formula; symmetry; case; functional; remark; result; measured
famatinite-type Cu₃SbSe₄; -; -; r²SCAN+D4; -; "shear modulus (isotropic average) 23.8 GPa; isotropic Young's modulus 63.8 GPa; effective isotropic Poisson ratio 0.343; elastic tensor component C11 88.1 GPa; elastic tensor component C12 58.2 GPa; elastic tensor component C13 57.9 GPa"; shear modulus 19 GPa (298 K), Young's modulus 53 GPa (298 K), Poisson's ratio 0.3 (polycrystal, 96.6% dense, 295 K, from measured sound velocities)
marcasite FeTe2; Pnnm; -; AM05; -; heat of formation -0.23 eV atom⁻¹; formation enthalpy -17.3 kcal/mol, or -0.25 eV/atom (ε, 298 K)
monoclinic copper germanium sulfide; Cc, no. 9; -; revTPSS; -; "elastic tensor component C33 127 GPa; elastic tensor component C44 25.4 GPa; elastic tensor component C66 35.0 GPa"; -
beta-beryllium iodide; -; -; revPBE+D3; -; "length of lattice vector a 11.718 Å; c-axis lattice parameter 21.589 Å"; a = 12.19, c = 21.325 Å (diffraction)
Cs2HgSn3S8; P212121; -; r2SCAN; -; E_coh 3.24 eV atom⁻¹; -
YAg₂; I4/mmm, no. 139; -; RPBE; -; V/N 22.6 Å3/atom; -
pyrite iron disulfide; Pa3̄, no. 205; -; PBE; -; Fe spin moment 0.00 μ_B; -
Ca₂CuO₃ (dicalcium cuprate); Immm, no. 71; -; r²SCAN+D4; -; Cu spin moment 0.48 μ_B; ordered moment 0.1 μB (for Cu, approximate value)
cubic strontium titanate; Pm3̄m, no. 221; -; r²SCAN0; -; V/N 11.7 Å3/atom; volume 11.85 Å³/atom (diffraction)
B19 TiPd; Pmma, no. 51; -; r2SCAN; -; Ti spin moment 0.71 μ_B; -
LiNO₃ (lithium nitrate); R3̄c, no. 167; -; HSEsol; -; heat of formation -1.04 eV atom⁻¹; formation enthalpy -483.1 kJ/mol (298 K)
wolframite indium niobate; -; -; optB88-vdW; -; V/N 12.3 Å3/atom; volume 11.96 Å³/atom (diffraction)
CsCl-type ScAg; -; -; vdW-DF3-opt2; -; length of lattice vector a 3.399 Å; a = 3.412 Å (experimental lattice constant quoted from earlier work)
Li (lithium); Im3̄m, no. 229; -; rVV10; -; V/N 19.8 Å3/atom; volume 21.61 Å³/atom (293 K, diffraction)
D022 niobium trialuminide; -; -; PBE; -; V/N 16.0 Å3/atom; -
rock-salt rubidium chloride; -; -; r²SCAN0; -; Γ-point TO mode frequency 118 1/cm; zone-centre TO phonon 117 cm⁻¹
Sr2Bi2O5; Pnma; on the r2SCAN structure; an optimally tuned hybrid with spin-orbit coupling; -; computed bandgap 3.79 eV; -
1T-platinum disulfide; P3̄m1, no. 164; -; optB88-vdW; -; V/N 19.0 Å3/atom; volume 18.26 Å³/atom (diffraction)
Ti2AlN; P63/mmc; -; r²SCAN+D4; -; "elastic tensor component C33 317 GPa; elastic tensor component C44 141 GPa; elastic tensor component C66 136 GPa"; -
gamma-Ni₃₁Si₁₂; -; -; HSEsol; -; bulk modulus B 236 GPa; -
chalcopyrite silver indium telluride; -; -; rVV10; -; V/N 35.4 Å3/atom; volume 33.02 Å³/atom (diffraction)
enargite-type copper thiophosphate; -; -; MS2; -; V/N 17.1 Å3/atom; volume 17.52 Å³/atom (diffraction)
NaBrO₃ (sodium bromate); P2₁3, no. 198; -; PBE+D3; -; "elastic tensor component C33 58.7 GPa; elastic tensor component C44 16.2 GPa; elastic tensor component C66 16.2 GPa"; C44 15.2 GPa (single crystal)
rock-salt thulium monotelluride; -; 4f electrons not frozen in the core; PBE+U; without LO-TO splitting; highest-frequency Γ mode without LO–TO splitting 100 1/cm; zone-centre TO phonon 115 cm⁻¹ (IR reflectivity)